MnCoNiGa (F-43m): calculated and measured properties

Net moment
- expt.: 1.117 μB (saturation moment per atom, 5 K, SQUID magnetometry)
- calculated, DFT-r2SCAN: 1.262 μB/atom